First-principles data

| formula | space group | case | functional | remark | atomic volume [Å^3/atom] | measured |
|---|---|---|---|---|---|---|
| monoclinic SrN | C2/m, No. 12 | - | r²SCAN+SOC | - | 21.4 | - |
| tetragonal ZnCl2 | I-42d, No. 122 | - | DFT-PBEsol | doubtful | 25.9 | ZnCl2 (P21/c): volume 25.33 Å³/atom (diffraction) |
| tetragonal AgMgSrSi2 | I-4m2, No. 119 | - | DFT-r2SCAN | - | 21.1 | - |
| tetragonal InTaHf2 | P4/mmm, No. 123 | - | rSCAN | - | 20.8 | - |
| orthorhombic AlAuS2 | Pccm, No. 49 | - | DFT (LDA) | - | 20.8 | - |
| TaRu3Ga2 | P4/mmm | - | MS-B86bl | - | 14.3 | - |
| tetragonal Pt6TiZn | P4/mmm, No. 123 | - | DFT-PBEsol | - | 14.6 | - |
| rhombohedral Al3YO6 | R3, No. 146 | under uniaxial strain of +2.25% in the [0001] direction | SCAN+rVV10 | - | 9.6 | - |
| RuIr2Cu | P4/mmm | - | HSEsol | - | 13.0 | - |
| Hf3SnSe6Te2 | P2/m | - | r²SCAN+D3(BJ) | - | 27.6 | - |
| tetragonal RuNiSrGe2 | I-4m2, No. 119 | (001) plane strained biaxially by -3% | DFT-HSE06 | - | 18.0 | - |
| trigonal Rb3HCl2 | P-3m1, No. 164 | - | DFT-r2SCAN | - | 33.4 | - |
| tetragonal ZnAuZr2 | P4/mmm, No. 123 | - | HSE12s | - | 19.2 | - |
| orthorhombic PtCo | Pmma, No. 51 | - | DFT-r2SCAN | not the ground state | 13.4 | PtCo (P4/mmm): volume 13.34 Å³/atom (diffraction) |
| LuY2N3 | Imm2 | - | DFT-PBEsol | - | 17.3 | - |
| YS2 | C2/m | - | DFT-PBEsol | - | 22.1 | - |
| tetragonal ordered Hf0.25Zr0.25Ti0.5N | I4/mmm, No. 139 | - | DFT-PBEsol | - | 10.6 | - |
| orthorhombic ordered Ba0.75Sr0.25HfO3 | Amm2, No. 38 | (001) plane strained biaxially by +3.6% | PET-MAD-S 1.6 (machine-learned potential) | doubtful | 15.1 | - |
| rhombohedral ordered Mg0.5Hg0.5Se0.75Te0.25 | R3m, No. 160 | - | DFT-PBEsol | - | 29.1 | - |
| Hf5ZrGa3O3 | Cm | - | DFT-PBEsol | - | 15.1 | - |
| HfZr4 | Immm | -1% biaxial strain in the (010) plane | DFT-PBEsol | - | 21.7 | - |
| monoclinic ZnAl3P2 | C2/m, No. 12 | - | DFT-PBEsol | - | 16.4 | - |
| La4O | Pm-3m | -2.4% biaxial strain in the (110) plane | TM | - | 26.6 | - |
| Mo3PtGeSi3 | P4mm | - | PET-MAD-S 1.6 (machine-learned potential) | - | 14.1 | - |
| Ru2N | Pnnm | - | OFR2 | - | 11.4 | - |
| orthorhombic HgAg2GeS2Te2 | Fmm2, No. 42 | - | PET-OMAD-S (machine-learned potential) | - | 26.7 | - |
| monoclinic B3PAsSb | Cm, No. 8 | under uniaxial strain of -0.8% in the [100] direction | PET-OMAD-S (machine-learned potential) | - | 14.0 | - |
| hexagonal Ti2TaC | P63/mmc, No. 194 | - | DFT-r2SCAN | - | 14.3 | - |
| ferruccite (NaBF4) | Cmcm | - | r²SCAN+D4 | - | 11.5 | volume 12.11 Å³/atom (diffraction) |
| Cu3In | I4/mmm | - | DFT-HSE06 | - | 14.3 | - |
| antifluorite Na2S | Fm-3m | - | PET-MAD-S 1.6+D3(BJ) (machine-learned potential) | - | 22.3 | volume 23.39 Å³/atom (diffraction) |
| Ca5Te3SSe | Cm | - | DFT-HSE06 | - | 29.2 | - |